Computed values

PbGeCTe (R3m) / rev-vdW-DF2 / volume: 21.7 Å³/atom
CuAu-ordered GaAlAs2 (P-4m2) / PBEsol / volume: 23.0 Å³/atom
Ru4Co (R-3m), (0001) in-plane biaxial strain of -1.2% / PBE / volume: 13.1 Å³/atom
LuTl3 (Pm-3m) / PBE / volume: 26.9 Å³/atom [lab value: volume 24.94 Å³/atom (diffraction)]
Nb8Al2C3N3 (P-3m1), uniaxial strain ∥ [0001]: +0.75% / PBE / volume: 12.9 Å³/atom
beta′-TaRu, uniaxial strain ∥ [100]: +3.6% / WC / volume: 15.7 Å³/atom [lab value: unstrained TaRu (P4/mmm): volume 15.96 Å³/atom (diffraction)]
CeNiSn (Pnma) / PBEsol / volume: 20.3 Å³/atom [lab value: volume 21.77 Å³/atom (diffraction)]
Mg3P2 (P-3m1) / PBEsol / volume: 19.2 Å³/atom [lab value: Mg3P2 (Pn-3m): volume 20.75 Å³/atom (diffraction)]
simple cubic antimony / PBEsol / volume: 28.9 Å³/atom [lab value: volume 31.55 Å³/atom (diffraction)]
TaWS2Se2 (P-6m2) / PBE+D3(BJ) / volume: 19.3 Å³/atom
boron arsenide (P63/mmc), (0001) in-plane biaxial strain of +0.5% / GFN1-xTB (tight binding) / volume: 17.3 Å³/atom [lab value: unstrained BAs (F-43m): volume 13.63 Å³/atom (diffraction)]
InGaTe2 (I222) / PET-OMat-S (machine-learned potential) / volume: 31.3 Å³/atom
PbTiO2S (Amm2) / optB86b-vdW / volume: 15.8 Å³/atom
TiW2HfSi4 (Pmm2) / LDA / volume: 15.0 Å³/atom
gupeiite (triiron silicide) / SCAN (remark: doubtful) / volume: 10.9 Å³/atom [lab value: volume 11.34 Å³/atom (diffraction)]
ZrWC2 (P-6m2), +1.2% uniaxial strain along [1-100] / PBEsol / volume: 11.6 Å³/atom
delta-V2O5 (C2/c) / PBE / volume: 10.6 Å³/atom [lab value: V2O5 (Pmmn): volume 12.80 Å³/atom (292 K, diffraction)]
Sr2PbSnO6 (P4/mmm), under 5 GPa pressure / r2SCAN / volume: 13.9 Å³/atom
Sc3GaO6 (R3) / PBE / volume: 11.4 Å³/atom
ZrTiSn2Te8 (P2/m), (100) in-plane biaxial strain of +0.8% / LDA / volume: 29.8 Å³/atom
In2GeSiO7 (Cm) / PBEsol / volume: 12.5 Å³/atom
SnPtSe4 (P2/m) / rev-vdW-DF2 / volume: 23.3 Å³/atom
RuGe2 (Cmce) / PBEsol / volume: 16.0 Å³/atom
GaAl2PAs2 (P3m1), at 1.5 GPa / PET-OMAD-S (machine-learned potential) / volume: 21.5 Å³/atom
CaTe3 (P4/mmm) / PBE+D3(BJ) / volume: 31.8 Å³/atom
PtSSe (C2/m) / LDA / volume: 18.2 Å³/atom
HS (F-43m) / rev-vdW-DF2 / volume: 10.6 Å³/atom
fcc rhodium metal, under 12 GPa pressure / PBEsol / volume: 13.0 Å³/atom [lab value: Rh (Fm-3m) at ambient pressure: volume 13.75 Å³/atom (diffraction)]
cesium hexachlorogermanate (Fm-3m), (001) in-plane biaxial strain of -2.25% / PBE / volume: 31.3 Å³/atom [lab value: unstrained Cs2GeCl6 (Fm-3m): volume 29.56 Å³/atom (diffraction)]
Zn3CdSn2O8 (Pm), uniaxial strain ∥ [001]: -1.2% / PBEsol / volume: 11.9 Å³/atom
HfAgGe (I4/mmm) / PET-OMat-S (machine-learned potential) / volume: 18.4 Å³/atom
HfTa3NbC5 (Imm2), (001) in-plane biaxial strain of +0.75% / PBE / volume: 11.6 Å³/atom